Simulation summary

BEEF-vdW gives the (010) surface of ScGaN2 [C2/m] (7.7 Å film) (remark: doubtful: the cell's symmetry or starting geometry may have kept it from a lower structure) a computed Eg of 0.3 eV.
AM05 predicts that Ti6Nb3Fe2Co [Cmmm, no. 65] has a computed Eg of 0.0 eV.
HSEsol predicts that a (010)-oriented surface of SrBiO2Cl [P21/m, no. 11] (6.3 Å film) has a computed Eg of 4.4 eV. As measured, bulk SrBiO2Cl (Cmcm) has a band gap of 3.5 eV (powder).
LDA predicts that ZrPdNiSn [F-43m, no. 216] has a computed Eg of 0.0 eV.
r2SCAN predicts that a (001)-oriented surface of Zr6Ru5Pd [Immm, no. 71] (13.8 Å film) has a computed Eg of 0.0 eV.
PBEsol+SOC predicts that a (100)-oriented surface of Pt4NiGa [Cmmm, no. 65] (7.8 Å film) has a computed Eg of 0.0 eV.
HSE06 gives a (110)-oriented surface of CuSbS2 (copper antimony disulfide) [C2/c, no. 15] (4.9 Å film) a computed Eg of 1.3 eV. Experiment gives bulk CuSbS2 (Pnma) a band gap of 1.5 eV.
GW (G0W0 from r²SCAN) predicts that Al4PAs2Sb [I-4, no. 82] has a computed Eg of 1.8 eV.
rev-vdW-DF2 predicts that YPd2Ge2 [I4/mmm, no. 139] has a computed Eg of 0.0 eV.
HSE06 predicts that PtPd3As [C2/m, no. 12] has a computed Eg of 0.0 eV.
r2SCAN predicts that the (010) surface of SrNi2ZnF8 [Cmmm] (10.5 Å film) has a computed Eg of 2.4 eV.
HSE12 gives a (11-20)-oriented surface of Sc2AsTe [P63/mmc, no. 194] (9.8 Å film) a computed Eg of 0.0 eV.